{"compound": "Sn2H2Cl4", "space_group": "P21/c", "system": "at 1 GPa", "method": "r2SCAN+rVV10", "theoretical E_g [eV]": 3.59}
{"compound": "CrB3", "space_group": "R-3m", "system": "on the lattice of MoB3", "method": "TM", "theoretical E_g [eV]": 0.00}
{"compound": "Al2NP", "space_group": "Pmma", "method": "HSE06+D3(BJ)", "remark": "doubtful: the cells may differ in a second way, such as a distortion that only some of them made, so their differences needn't come from the stated change", "theoretical E_g [eV]": 1.09}
{"compound": "TaVSi6C8", "space_group": "Pm", "system": "+3% uniaxial strain along [100], other dimensions held", "method": "PBEsol+DMFT", "theoretical E_g [eV]": 0.00}
{"compound": "Bi2Te3", "space_group": "Fdd2", "system": "-2% biaxial strain in the (100) plane", "method": "MVS", "theoretical E_g [eV]": 0.64, "measured": "unstrained Bi2Te3 (rhombohedral tetradymite, R-3m): band gap 0.13 eV (earlier experiments)"}
{"compound": "ScPd2Sb", "space_group": "Fm-3m", "method": "GW (G0W0 from PBEsol)", "theoretical E_g [eV]": 0.00}
{"compound": "Nd2InNO3", "space_group": "I4mm", "method": "DFT-HSE06", "theoretical E_g [eV]": 2.34}
{"compound": "chalcopyrite-type ZnGeP2", "system": "-1% biaxial strain in the (110) plane", "method": "revM06", "theoretical E_g [eV]": 3.19, "measured": "unstrained ZnGeP2 (I-42d): band gap 2.2 eV"}